We ran WC on the Au2 Ti1 (001) surface (I4/mmm, no. 139) (8.5 Å film) and found that its magnetization M is 0.06 μ_B/atom.

When the (110) surface of Heusler VMn2Al (Fm-3m) (6.1 Å film) is calculated with GGA-PBEsol (remark: doubtful), the magnetization M is 0.79 μ_B/atom.

We ran GGA-PBEsol on the Ni1 Si1 V1 (110) surface (F-43m, no. 216) (9.6 Å film) and found that its magnetization M is 0.00 μ_B/atom.

We ran r2SCAN meta-GGA on the Fe1 Se1 (11-20) surface (P63/mmc, no. 194) (5.6 Å film) and found that its magnetization M is 1.32 μ_B/atom.

We ran GGA-PBEsol on Cr1 Pt1 Te4 (P-3m1, no. 164) and found that its magnetization M is 0.46 μ_B/atom.

When Se4 Sn1 V1 (P2/m, no. 10) is calculated with PBE+D3(BJ), the magnetization M is 0.13 μ_B/atom.

When the Mn1 Nb1 P1 (010) surface (Pnma, no. 62) (3.6 Å film) is calculated with GGA-PBEsol, the magnetization M is 0.47 μ_B/atom.

We ran HSE06 hybrid DFT on a sheet of FeCoO4 (P2/m) (2 layers) and found that its magnetization M is 0.50 μ_B/atom.

We ran BLYP on the Ni2 Pd1 (100) surface (Immm, no. 71) (4.0 Å film) and found that its magnetization M is 0.63 μ_B/atom.

When the bcc Fe (111) surface (9.0 Å film) is calculated with GGA-PBE, the magnetization M is 2.46 μ_B/atom.

When MnNi2Sb (Fm-3m) is measured, the saturation moment per atom is 0.925 μB (low-temperature magnetization). When full-Heusler MnNi2Sb is calculated with r2SCAN meta-GGA, the magnetization M is 1.05 μ_B/atom.

We ran PBE+D3(BJ) on a 2D form of Hf1 Se4 V1 (P2/m, no. 10) (1 layer) and found that its magnetization M is 0.19 μ_B/atom.

We ran DFT-LDA on the Co2 Fe1 (0001) surface (P-3m1, no. 164) (12.3 Å film) and found that its magnetization M is 1.86 μ_B/atom.

Measurements on Fe0.6Ni0.4 (alloy, Fm-3m) find a saturation moment per atom of 1.8 μB (experimental value quoted from Swartzendruber et al.). We ran r2SCAN meta-GGA on Fe3 Ni2 (R-3m, no. 166) and found that its magnetization M is 1.99 μ_B/atom.

When the O'3-NaNiO2 (100) surface (C2/m, no. 12) (10.1 Å film) is calculated with GGA-PBEsol, the magnetization M is 0.25 μ_B/atom.

When Ni (Fm-3m) is measured, the saturation moment per atom is 0.606 μB (fcc, 0 K). We ran revPBE on Ni and found that its magnetization M is 0.66 μ_B/atom.